Simulation summary

Formula & Symmetry & Case & Method & Remark & Result & experiment \\
\hline
Rh$_2$Pt & Pnma & - & BEEF-vdW & - & D(E) averaged from about 0.4 eV below to about 0.4 eV above E$_F$ 1.610 states/eV per atom & - \\
Au$_2$In & Cmc2$_1$ & - & PBEsol & - & D(E) averaged from about 0.4 eV below to about 0.4 eV above E$_F$ 0.298 states/eV per atom & - \\
copper aluminium diselenide (CuAlSe$_2$) & R3m & zinc replacing aluminum, substitution level 1/7 & r²SCAN+SOC & - & D(E) averaged from about 0.4 eV below to about 0.4 eV above E$_F$ 0.157 states/eV per atom & - \\
Sr$_2$Pt$_4$AlGe$_3$ & P-4m2 & neutral vacancy on the germanium sublattice (5-fold site), 30-atom host supercell, chemical potentials taken from the elemental phases & PET-MAD-S 1.6 (machine-learned potential) & - & formation energy 1.62 eV & - \\
CaAg$_4$Zn$_2$ & I4/mmm & (101) slab, 12.5 Å slab & PET-OMat-S (machine-learned potential) & - & surface formation energy 0.83 J/m^2 & - \\
CaBi2S4 & R-3m & - & r²SCAN & doubtful: it includes the strain energy of another functional's geometry & enthalpy of formation -0.98 eV atom⁻¹ & - \\
CaZn2Al2 & - & (100) film, about 8 Å thick, with Ga for the outermost Al & SOGGA & doubtful & D(E) averaged from about 0.2 eV below to about 0.2 eV above E$_F$ 0.432 states/eV per atom & - \\
Hf3TaS2Se6 & P2/m & neutral Hf vacancy (next to 4 S and 2 Se), 36-atom cell & r²SCAN+D3(BJ) & doubtful: the cell, or its vacuum, may be too small for this result & D(E) averaged from about 0.4 eV below to about 0.4 eV above E$_F$ 0.171 states/eV per atom & - \\
Nb$_5$Pd$_4$As$_4$ & - & thin (110)-oriented layer, thickness of about 7 Å, with substitution of the outermost Pd by Ni & HSE06 & - & D(E) averaged from about 0.2 eV below to about 0.2 eV above E$_F$ 0.321 states/eV per atom & - \\
L12 Ni$_3$Fe & - & aluminum replacing iron, substitution level 1/8 & r²SCAN & - & a-axis lattice constant 3.515 angstrom; ⟨d⟩ from the doped site to its 12 NNs 2.503 angstrom; relative variation of the volume per atom 0.105 % & - \\
LaSnSe & P4/nmm & (100) slab, 12.5 Å slab & BEEF-vdW & - & electron work function 4.08 eV & - \\
silver aluminum oxide (AgAlO$_2$) & I-42d & (110) slab, 8.7 Å slab & BLYP & - & calculated band gap 1.25 eV & bulk AgAlO2 (Pna21): band gap = 2.95 eV (powder) \\
Ni$_8$Al & I4/mmm & (001) slab, 5.2 Å slab & PBEsol & - & net magnetic moment μ 0.45 Bohr magnetons per atom & - \\
Fr2Se & Fm-3m & - & PBEsol & - & electron effective mass m* 0.26 mₑ & - \\
Ti$_5$MnIr$_6$ & Immm & - & HSE06 & - & D(E) averaged from about 0.4 eV below to about 0.4 eV above E$_F$ 0.329 states/eV per atom; spin polarization P close to the Fermi level 5.40 %; max. atomic spin moment m$_s$ 4.100 μ_B & - \\
MgC2 & P42/mnm & S substituting for Mg, 1 in 16 & evGW0@r²SCAN & - & calculated largest spacing between adjacent energy levels near the Fermi level 3.510 eV; calculated energy of the lowest unoccupied state relative to the highest occupied state 3.510 eV & - \\